Simulation summary

According to PET-OMat-S (machine-learned potential), a neutral Ta vacancy in ZrTaC2 [P4/mmm] (32-atom cell, from the pure elements) has a defect formation energy of 5.4 eV.
According to LDA, a (100) film of CaPd2As2 (about 9 Å thick (on the ordered crystal's own axes)) has a computed band gap of 0.0 eV.
According to PBEsol, a (100) thin film of TiGeSb (ca. 7 Å thick, outermost antimony exchanged for bismuth) has a density of states within about 0.2 eV of the Fermi level of 0.789 states/eV per atom.
According to PBEsol, the point defect Pb(Br)^{×} in laurionite-type HPbOBr (simulation box of 32 atoms) (remark: doubtful: the moment doesn't fit the electron count, so bands are partly filled on this k-mesh) has a computed widest gap near the Fermi level of 1.307 eV and a computed gap between filled and empty levels of 0.000 eV.
At the PET-OMat-S (machine-learned potential) level, a sheet of Sn2BiSb3Te8 [Pm] (1 layer) (remark: doubtful: it includes the strain energy of another functional's geometry) shows an energy of formation of -0.2 eV/atom.
According to GLLB-SC, a (1 0 0) slab of Cd3SeTe2 [Imm2, No. 44] (6.8 Å thick film) has a computed band gap of 2.7 eV.
At the LDA level, a 2D sheet of 2H-WS2 [P63/mmc, No. 194] (N = 3 layers) shows an ionization energy of 5.4 eV. Experiment gives WS2 (R3m) an ionisation energy of 5.74 eV (film, 1 layer).
According to MACE-MPA-0 (machine-learned potential), Ta substituting for Hf in HfZrO4 [P-4m2] (1 in 4) has a substitution energy of 2.1 eV.